Simulation summary

r2SCAN+D3(BJ) predicts that PdNS2F6 (Cmmm) has a calculated density of 3.469 g/cm³, an avg. NN distance rNN of 1.779 Å, a unit cell dimension a of 7.098 Å, a unit-cell edge length b of 7.557 Å, a c lattice constant of 5.328 Å and a mean first-shell distance at the S site of 1.484 Å.
BEEF-vdW predicts that iron cobalt germanide (Fe2Co3Ge) (P-3m1, #164) has a N(E) within ~0.2 eV of EF of 0.809 states/eV per atom, an electron spin polarization in an energy window around EF of -56.52 %, a max. atomic spin moment ms of 2.862 μB, a MCA energy (positive for easy-axis anisotropy) of -0.039 meV per atom, a MCA energy density (+ easy axis, − easy plane) of -0.532 MJ/m³ and an orbital magnetic moment of the most magnetic element of 0.064 μB.
optB86b-vdW gives palladium cobalt platinum germanide (PdCo2PtGe2) (Amm2, #38) a N(E) within ~0.4 eV of EF of 0.755 states/eV per atom and a max. atomic spin moment ms of 1.162 μB.
DFT-r2SCAN predicts that rhombohedral BaBiO3 (R-3, #148) has a volume per atom of 16.6 Å^3/atom. Measurements on it find a volume of 16.58 Å³/atom (diffraction).
DFT-PBEsol gives barium bismuth tantalum oxide (Ba2BiTaO6) (C2/m, #12) (uniaxial strain ε = +0.75% along [001]) a median energy of optical transitions of 6.283 eV, an E(ε) − E(0) of 0.409 meV per atom and a longitudinal stress in uniaxial tension (+) or compression (−) of 1.246 GPa.
DFT-r2SCAN gives zinc aluminum hafnium nitride (ZnAl2HfN4) (Pm, #6) a volume per atom of 11.9 Å^3/atom.
DFT-r2SCAN gives intermetallic Ba2Rh2Zn (R-3m, #166) a unit cell dimension a of 4.512 Å, a c lattice constant of 28.25 Å, a calculated density of 5.460 g/cm³, an avg. NN distance rNN of 2.668 Å and a minimum nearest-neighbour distance for Rh of 2.612 Å.
r2SCAN+SOC predicts that intermetallic Pd4Ag3Al (I4/mmm, #139) has a ΔHf of -0.33 eV/atom.
GW (G₀W₀@r2SCAN) gives strontium molybdenum oxide (Sr3MoO6) (C2/m, #12) (uniaxial strain ε = -2.25% along [010]) a calculated band gap of 3.92 eV.
DFT-PBEsol gives AmO2 (Fm-3m) (+1.5% biaxial strain in the (001) plane) a net spin moment of 1.67 μ_B/atom.
rVV10 gives C14H14N4O6 (P-1, #2) (under 1.5 GPa) a volume per atom of 8.3 Å^3/atom. In experiments on C14H14N4O6 (P-1) at ambient pressure, the volume is 9.09 Å³/atom (100 K, diffraction).
DFT-HSE06 predicts that gallium aluminum nitride (Ga2AlN3) (P3m1, #156) (biaxially strained by +2% in the (0001) plane) has a volume per atom of 11.4 Å^3/atom.
DFT-r2SCAN gives Ag4CuAl3 (P2/m) (remark: doubtful) a VRH shear modulus G of 36.56 GPa, a polycrystalline Poisson's ratio ν (Hill average) of 0.351, an isotropic aggregate VP of 4.580 km/s, an isotropic aggregate VS of 2.194 km/s and a Debye temperature from elastic constants of 293.1 K.
DFT-PBEsol predicts that platinum palladium silicide (PtPdSi4) (R-3m, #166) has a N(E) within ~0.2 eV of EF of 0.337 states/eV per atom.
DFT-PBEsol gives intermetallic Fe5PdPt6 (Immm, #71) a volume per atom of 13.7 Å^3/atom.
MS-B86bl gives intermetallic Sc3NiZn2 (P-3m1, #164) a N(E) within ~0.2 eV of EF of 0.668 states/eV per atom.